DFT results

compound & symmetry & case & functional & ionization potential [eV] & experiment \\
\hline
2H-WTe$_{2}$ & - & 2D slab, 1-layer slab & optB86b-vdW & 4.87 & - \\
B1 Li1 Se2 & P3m1 & (11$\bar{2}$0) slab, 5.3 Å thin film & HSE06@PBE & 5.67 & - \\
As3 Ga2 In2 Sb1 & R3m & (11$\bar{2}$0) slab, 8.5 Å thin film & DFT-PBEsol & 4.86 & - \\
Ag1 As1 Sr1 & P6$_{3}$/mmc & (11$\bar{2}$0) slab, 4.4 Å thin film & DFT-r2SCAN & 3.85 & - \\
Cl5 K4 Na1 & R$\bar{3}$m & (11$\bar{2}$0) slab, 4.4 Å thin film & DFT-PBE & 6.10 & - \\
BN & P-6m2 & sheet, 1 layer & rev-vdW-DF2 & 5.97 & - \\
rock-salt ZnO & Fm$\bar{3}$m & (110) slab, 6.1 Å thin film & DFT-PBE & 5.25 & ZnO (P63mc): ionisation energy 7.3 eV (n-type, depends on adsorbed gases) \\
Bi1 In1 & F$\bar{4}$3m & (110) slab, 9.5 Å thin film & DFT (LDA) & 4.37 & - \\
Ge2 Pb1 Si1 & R3m & (11$\bar{2}$0) slab, 4.2 Å thin film & DFT-PBEsol & 4.71 & - \\
Al5P3As2 & Imm2 & (100) surface, 5.9 Å film & vdW-DF-cx & 5.53 & - \\
cubic GaP & - & (110) slab, 15.4 Å thin film & DFT-r2SCAN & 5.58 & ionisation energy 6.01 eV ((110) face) \\
corundum-type In$_{2}$O$_{3}$ & R$\bar{3}$c & (0001) slab, 7.3 Å thin film & HSE06@PBE & 7.90 & In2O3 (Ia-3): ionisation energy 8.15 eV \\
MgO & Fm-3m & (001) surface, 8.5 Å film & DFT (LDA) & 5.52 & MgO (Fm-3m): ionisation energy 6.7 eV (MIES) \\
SnSiO4 & I-4 & (100) surface, 10.5 Å film & PBE+D3(BJ) & 8.09 & - \\
Na3As-type Na$_{3}$Sb & - & (0001) slab, 14.2 Å thin film & DFT-PBEsol & 2.84 & Na3Sb (P63/mmc): ionisation energy 3.1 eV (film, photoelectric threshold energy, photoemission threshold) \\
Mg3 S1 Se1 Te1 & Imm2 & (100) slab, 10.7 Å thin film & PBE+D3(BJ) & 5.44 & - \\